Computed values

Within LDA+U, NiPtF6 in R-3 (-1.5% biaxial strain in the (0001) plane) is found to have a theoretical band gap of 2.05 eV.
In the lab, NbFe2 (P63/mmc) shows a = 4.843, c = 7.9 Å (300 K, powder XRD). hexagonal Laves phase NbFe2 (spins ferromagnetic) was studied in PBE, where its lattice constant a equals 4.800 Å, its cell parameter along the c axis equals 7.847 Å, its crystallographic density D_x equals 8.680 g cm⁻³ and its average nearest-neighbor distance equals 2.529 Å.
Ta2Nb5VN8 in P3m1 (at 6 GPa) was studied in r²SCAN, where its D(E) averaged from about 0.4 eV below to about 0.4 eV above E_F equals 0.335 states/eV per atom.
Pb3SO6 in Cmcm was studied in PBE0@PBE, where its theoretical band gap equals 4.61 eV.